DFT results

HSE06 gives calcium difluoride in Fm3̄m a theoretical electronic band gap of 9.40 eV. As measured, CaF2 (Fm-3m) has a band gap of 11.8 eV.